Formula; Space group; System; lab value; Method; Remark; Result
orthorhombic Cl₈CrLi₅; Cmmm, #65; -; -; r2SCAN; the magnetic order is undecided; "largest atomic moment 2.71 μB; magnetisation 0.13 T; lead of parallel spins over the best other order 0.0 meV per magnetic atom"
tetragonal Mn₃NZr; P4/mmm, #123; -; -; r²SCAN+rVV10; -; formation energy -0.7 eV/atom
Co2WCl7; P2/c; -; -; r²SCAN+U; -; magnetic moment 0.6 μB/atom
LuCoC; P42/mmc; -; -; r2SCAN; -; volume 14 Å³/atom
rhombohedral Ag₃PS₃; R3m, #160; -; -; r²SCAN+D4; -; volume 20 Å³/atom
cubic Cs₂H₆NaY; Fm3̄m, #225; -; -; PBE; -; "density 3.16 g/cm³; cohesive energy 2.30 eV/atom"
rhombohedral BiS₃Sc; R3c, #161; -; -; HSE06; -; computed least direct gap 2.45 eV
cubic BiLi₃; Fm3̄m, #225; -; -; r2SCAN; -; volume 19 Å³/atom
tetragonal CeCr₂NSi₂; P4/mmm, #123; -; -; PBE; -; formation energy -0.7 eV/atom
monoclinic H₂KO₃PS; Cm, #8; -; volume 14.40 Å³/atom (293 K, diffraction); r²SCAN0; -; volume 14 Å³/atom
monoclinic Br₅Fe₃O₂; Cm, #8; -; -; r²SCAN+U+rVV10; -; volume 28 Å³/atom
Ti2Cl; P-3m1; -; -; rev-vdW-DF2; -; formation energy -0.8 eV/atom
tetragonal Fe₂GaPt; P4/mmm, #123; -; -; r2SCAN; -; "largest atomic moment 2.94 μB; magnetisation 1.22 T; size of the spin polarisation at Fermi level 40 %; lead of parallel spins over the best other order 29 meV per magnetic atom"
double perovskite CrFeO₆Pr₂; -; -; -; r2SCAN; -; "shear modulus 87 GPa; Young's modulus 225 GPa"
tetragonal InScSn₂; P4/mmm, #123; -; -; r2SCAN; -; computed band gap 0.0 eV
monoclinic NaO₅PV; P2₁/c, #14; -; -; r2SCAN; -; formation energy -2.6 eV/atom
trigonal BaNNbO₂; P3₁21, #152; -; -; PBE; -; magnetic moment 0.0 μB/atom
orthorhombic B₂MgO₄; C222₁, #20; -; -; r2SCAN; -; magnetic moment 0.0 μB/atom
tetragonal AsCdCs; P4/nmm, #129; -; -; HSEsol; -; computed band gap 0.8 eV
orthorhombic AlO₄Ru; Pnc2, #30; -; -; r2SCAN; -; computed least direct gap 0.39 eV
hexagonal AgLi₂P; P6₃/mmc, #194; -; -; r2SCAN; -; magnetic moment 0.0 μB/atom
orthorhombic PPaS; Cmmm, #65; nonmagnetic calculation; -; r²SCAN+rVV10; -; bulk modulus 120 GPa
CrMnP; P-62m; -; -; PBE; -; "largest atomic moment 2.72 μB; magnetisation 0.83 T; size of the spin polarisation at Fermi level 40 %; lead of parallel spins over the best other order 82 meV per magnetic atom"
Hg2SnS4; I-4; -; -; r²SCAN+rVV10; the crystal is unstable; energy given off on taking up O2 4.66 eV per molecule